Calculated properties

β-trisilicon tetranitride(0001) surface, t$_{film}$ = 5.9 Å / DFT-HSE06 / ionization energy 7.01 eV
tapiolite ferrous tantalate(100) surface, t$_{film}$ = 4.8 Å / DFT-HSE06 / calculated band gap 2.13 eV
LaMnFeIr2As12 [P-1] / PET-OMat-S (machine-learned potential) / shear modulus (Hill average) 94.55 GPa / Young's modulus (Hill average) 224.9 GPa / highest zone-centre vibration of the computed cell 331.9 cm⁻¹ / energy of mixing from LaMn2Ir2As12 and LaFe2Ir2As12 in the C2/m structure -1.178 meV/atom
BiVN2F2 [Cmmm], (010) surface, 15.1 Å film / DFT-PBE / density of states within about 0.2 eV of the Fermi level 0.554 states/eV per atom / spin polarisation near the Fermi level 44.55 % / largest spin moment on one atom 0.795 μB
cubic perovskite rubidium manganese trifluoride [Pm$\bar{3}$m] / DFT (LDA) / lattice constant a 4.138 Å; vs measured: a = 4.24 Å
β-MoB2 [R-3m], neutral H interstitial, 24-atom cell / DFT-r2SCAN / largest shift of a host atom 0.071 Å
Hf$_2$Ni$_3$Si$_4$ [Cmce] / DFT-r2SCAN / lattice constant a 5.147 Å / lattice constant b 13.57 Å / lattice constant c 6.822 Å / density 8.998 g/cm³ / mean distance to the nearest neighbour 2.401 Å / shortest distance between two atoms 2.273 Å
Ti$_2$ZrCN$_2$ [I4mm], substitutional S impurity at the N site (next to 2 Ti and 4 Zr), 1/10 substitution / DFT-r2SCAN (remark: doubtful) / substitution energy 3.20 eV
B$_4$Al$_4$P$_6$SbAs [Imm2] / DFT (LDA) (remark: doubtful: it includes the strain energy of another functional's geometry) / energy of mixing from B2Al2P3As and B2Al2P3Sb in the Amm2 structure 2.807 meV/atom
ThCr2Si2-type BaRh$_2$As$_2$(101) surface, t$_{film}$ = 3.8 Å / DFT-r2SCAN / density of states within about 0.2 eV of the Fermi level 1.075 states/eV per atom
Bi$_3$SbTe$_6$ [Pm], two-dimensional crystal, 1 ML / PBE+D3(BJ) / electron affinity 4.30 eV
MnZnCl$_4$ [C2/m], two-dimensional crystal, 1 ML / vdW-DF / electron affinity 4.41 eV
TiNbVTaO$_8$ [Pm] / DFT-PBEsol / volume 11.0 Å³/atom
In [Im-3m] / DFT (LDA) / volume 24.9 Å³/atom; vs measured: In (I4/mmm): volume 25.49 Å³/atom (diffraction)
CuH [P63mc], (10-10) surface, 12.2 Å film / HSE03 / calculated smallest direct gap 1.762 eV
CdZn$_5$S$_4$TeSe [Cm] / DFT-PBEsol / mean distance from Te to its 4 nearest neighbours 2.597 Å / mean distance from Se to its 4 nearest neighbours 2.520 Å
cubic diamond (carbon), (110)-oriented surface, H-capped slab of thickness 20.1 Å / DFT-PBEsol / surface energy relative to the bulk and H2 molecules -0.798 J/m²
AlB$_2$N$_3$(100) surface [Imm2], t$_{film}$ = 6.8 Å / DFT-PBE / mean distance to the nearest neighbour 1.582 Å / distance between the film's outermost nuclei 5.586 Å / shortest distance between two atoms 1.463 Å
germanium monotelluride, two-dimensional crystal / DFT-r2SCAN / electron affinity 3.42 eV
cubic lanthanum dihydride(110) surface, t$_{film}$ = 5.9 Å / revPBE+D3(BJ) / work function 1.69 eV
BiIn$_2$SbTe$_6$ [Cm] / PET-MAD-S 1.6+D3(BJ) (machine-learned potential) / bulk modulus 32 GPa
ordered Cd$_{0.5}$Zn$_{0.5}$Br$_2$ [C2/m] / PBE+D3 (remark: doubtful) / hole mass (harmonic mean over directions) 1.285 m_e
ordered InSe$_{0.5}$S$_{0.5}$, two-dimensional crystal / RPBE (remark: doubtful) / ionization energy 5.97 eV
ordered W$_{0.25}$Mo$_{0.75}$GeSi [P4mm] / WC / density of states within about 0.4 eV of the Fermi level 0.205 states/eV per atom